Compound  Space group  Theory  Volume [Å³/atom]  observed
Pb4La2O7  C2/m, #12  r2SCAN meta-GGA  20.5  Pb4La2O7 (P-1): volume 19.57 Å³/atom (293 K, diffraction)
BaSrIr  F-43m, #216  r²SCAN+rVV10  32.1  -
Pt2Te  P-3m1, #164  r²SCAN+D4  20.9  -
Na2Sn(OH)6  R-3, #148  r2SCAN meta-GGA  9.5  -
Ba2(O2)(OH)2  P21/c, #14  r2SCAN meta-GGA  14.4  -
Nb3Te4  P63/m, #176  r2SCAN meta-GGA  26.5  volume 25.69 Å³/atom (diffraction)
Sc2Al2Si2C5  R-3m  r2SCAN meta-GGA  11.3  -
YGe  Cmcm, #63  r2SCAN meta-GGA  24.5  -
HfSn3O8  Pmma, #51  r2SCAN meta-GGA  12.2  -
CaLaAlHfO6  Pc  r2SCAN meta-GGA  11.9  -
K2La8O8Te5  I4/mmm, #139  r2SCAN meta-GGA  23.9  -
ZrNb2N4  P63/mmc  r2SCAN meta-GGA  10.9  -